Computed values

When In (I4/mmm) is measured, the quadrupole coupling is 45.24 MHz (for In, for ¹¹⁵In, at 4.2 K, by nuclear quadrupole resonance, on a polycrystal). At the r²SCAN level, In [Fddd] shows a Vzz(In) of -1.36 ×10²¹ V/m², an asymmetry parameter η of the In EFG tensor of 0.35, a magnitude of the In quadrupole coupling constant of 25.3 MHz and a highest ν_NQR(In) of 4.18 MHz. At the r²SCAN level, La2O2Se [I4/mmm] shows a Vzz(La) of 9.36 ×10²¹ V/m², an asymmetry parameter η of the La EFG tensor of 0.00, a magnitude of the La quadrupole coupling constant of 46.6 MHz, a highest ν_NQR(La) of 9.99 MHz, a Vzz(O) of 0.80 ×10²¹ V/m² and an asymmetry parameter η of the O EFG tensor of 0.00. At the r2SCAN+rVV10 level, C2H5N3OS [P21/c] shows a Vzz(O) of -14.2 ×10²¹ V/m², an asymmetry parameter η of the O EFG tensor of 0.27, a magnitude of the O quadrupole coupling constant of 8.80 MHz, a highest ν_NQR(O) of 2.60 MHz, a Vzz(S) of 22.3 ×10²¹ V/m² and an asymmetry parameter η of the S EFG tensor of 0.42. At the r2SCAN+rVV10 level, LaAuBi [C2/m] shows a Vzz(La) of -4.62 ×10²¹ V/m², an asymmetry parameter η of the La EFG tensor of 0.52, a magnitude of the La quadrupole coupling constant of 23.0 MHz, a highest ν_NQR(La) of 4.80 MHz, a Vzz(Bi) of -23.1 ×10²¹ V/m² and an asymmetry parameter η of the Bi EFG tensor of 0.92.